First-principles data

r²SCAN+D4 gives TiSbTe2 in P-3m1 a mean atomic volume of 29.2 Å3/atom.

In the lab, Bi1 K3 O4 (P-1) shows a volume of 18.71 Å³/atom (diffraction). DFT (r2SCAN) predicts that Bi1 K3 O4 in P-1 has a mean atomic volume of 18.9 Å3/atom.

Experimentally, KFeO2 (Pbca) has a volume of 15.55 Å³/atom (diffraction). r²SCAN+U gives KFeO2 in P6322 a mean atomic volume of 16.2 Å3/atom.

DFT (r2SCAN) predicts that As1 Co1 Ni1 in P4/nmm (spin polarisation off) has a mean atomic volume of 11.9 Å3/atom.

Measurements on O7 Rb2 U2 (P21/c) find a volume of 17.53 Å³/atom (diffraction). DFT (r2SCAN) gives O7 Rb2 U2 in C2/m a mean atomic volume of 18.7 Å3/atom.

Experiment gives Br1 N1 Sr2 (R-3m) a volume of 24.37 Å³/atom (diffraction). DFT (PBE) predicts that Br1 N1 Sr2 in R-3m has a mean atomic volume of 25.0 Å3/atom.

DFT (r2SCAN) predicts that H4 O12 P4 in I-4 has a mean atomic volume of 15.9 Å3/atom.

DFT (r2SCAN) gives RbU2Se6 in Immm a mean atomic volume of 28.8 Å3/atom.

DFT (r2SCAN) predicts that H12 Li1 Mg3 Mn2 in R-3m has a mean atomic volume of 7.7 Å3/atom.

hybrid DFT (HSE06) gives chalcopyrite LiInSe2 in I-42d a mean atomic volume of 26.3 Å3/atom.

r²SCAN+rVV10 predicts that cryolite-type Na3ScCl6 has a mean atomic volume of 22.9 Å3/atom.

r²SCAN+rVV10 gives As1 I3 Ra3 in R3c a mean atomic volume of 42.9 Å3/atom.